PbAl2ZrO6 (P4/mmm, no. 123) by r²SCAN -> formation energy per atom -2.82 eV/atom
antifluorite Mg2Sn (Fm-3m), at 8 GPa by PBEsol -> average volume per atom 22.3 A^3/atom; vs experiment: Mg2Sn (Fm-3m) at ambient pressure: volume 25.73 Å³/atom (diffraction)
Cr2F5 (C2/c) by PBEsol -> cell length a 7.887 Å, lattice parameter b 7.375 Å, c-axis length 7.087 Å, ρ 3.742 g/cm3, mean NN distance 1.914 Å, angle β between the conventional lattice vectors a and c 121.1 deg; vs experiment: a = 7.773, b = 7.54, c = 7.44 Å (single crystal, 295 K, single-crystal diffraction, on the paper's own axes)
Ge3C (P3m1, no. 156) by PBE (remark: without LO-TO splitting) -> top zone-centre optical mode 589 1/cm
Ga5AlAs6 (C222) by PBE (remark: without LO-TO splitting) -> top zone-centre optical mode 346 1/cm
MgIn2H8 (P-3m1) by rev-vdW-DF2 -> formation energy per atom 0.14 eV/atom
MoRe3 (P63/mmc, no. 194) by PBE -> formation energy per atom 0.13 eV/atom
SnO2 (P42/nmc) by PBE (remark: doubtful: the cell is unstable against strain in DFT) -> single-crystal elastic constant C11 237.2 GPa, single-crystal elastic constant C12 217.5 GPa, single-crystal elastic constant C13 71.72 GPa, single-crystal elastic constant C33 191.2 GPa, single-crystal elastic constant C44 -4.53 GPa
SnGe (P63mc, no. 186), uniaxial [0001] strain of -2.4% by PW91 -> average volume per atom 29.3 A^3/atom
RbInS2 (I-42d), at 4.5 GPa by PBEsol -> theoretical minimum vertical band gap 1.813 eV
L10 PdZn (P4/mmm, no. 123), uniaxial [001] strain of -1.6% by PBE (remark: without LO-TO splitting) -> top zone-centre optical mode 180 1/cm
Sn3S4Se2, sheet by PBEsol -> ionization energy 6.17 eV
HfSiC2 (Cm, no. 8), under biaxial strain of -1% in the (001) plane by LDA -> average volume per atom 11.5 A^3/atom
GeHfO3 (Pm-3m, no. 221) by PBEsol (remark: without LO-TO splitting) -> top zone-centre optical mode 648 1/cm
MgZn3Te4 (Cm) by PBE+D3(BJ) (remark: doubtful: it includes the strain energy of another functional's geometry) -> formation energy per atom -0.46 eV/atom
CaZn3O4 (C2/m, no. 12) by rigid-ion Morse (force field) -> average volume per atom 10.3 A^3/atom
HfZrN2 (P4/mmm, no. 123), under biaxial strain of +0.8% in the (001) plane by PET-MAD-S 1.6 (machine-learned potential) (remark: without LO-TO splitting) -> top zone-centre optical mode 494 1/cm
Al2AsSb (P3m1) by PET-MAD-S 1.6 (machine-learned potential) -> single-crystal elastic constant C44 26.77 GPa, Poisson's ratio (Voigt–Reuss–Hill average) 0.268, calculated Vickers hardness (empirical relation) 4.850 GPa, longitudinal wave velocity of the polycrystalline aggregate 5.054 km/s, transverse elastic wave velocity in the polycrystal 2.844 km/s, Debye temperature (elastic) 317.2 K
Ir7Ni (C2/m, no. 12) by GFN1-xTB (tight binding) -> VRH shear modulus G 93.93 GPa, Young's modulus (Voigt–Reuss–Hill average) 241.0 GPa, Poisson's ratio (Voigt–Reuss–Hill average) 0.283, longitudinal wave velocity of the polycrystalline aggregate 3.979 km/s, transverse elastic wave velocity in the polycrystal 2.189 km/s, Debye temperature (elastic) 295.4 K
SrCoSeO2 (P4/mmm, no. 123) by PBE -> ρ 5.374 g/cm3, mean NN distance 2.268 Å, cell length a 4.024 Å, c-axis length 4.915 Å, mean distance between the selenium site and the 2 closest atoms 2.458 Å
Mg3Zn2Cd3Se8 (Pm) by PBE -> directionally averaged hole effective mass (harmonic mean) 0.317 m_e
2H-LiNbS2, uniaxial [11-20] strain of -3.6% by vdW-DF (remark: without LO-TO splitting) -> top zone-centre optical mode 466 1/cm
SiSn (P-6m2, no. 187) by HSE06@PBE -> theoretical electronic band gap 0.74 eV
Si2NbTa2C5 (Imm2, no. 44) by r²SCAN -> density of electronic states g(E) within roughly 0.2 eV on either side of the Fermi level 0.189 states/eV per atom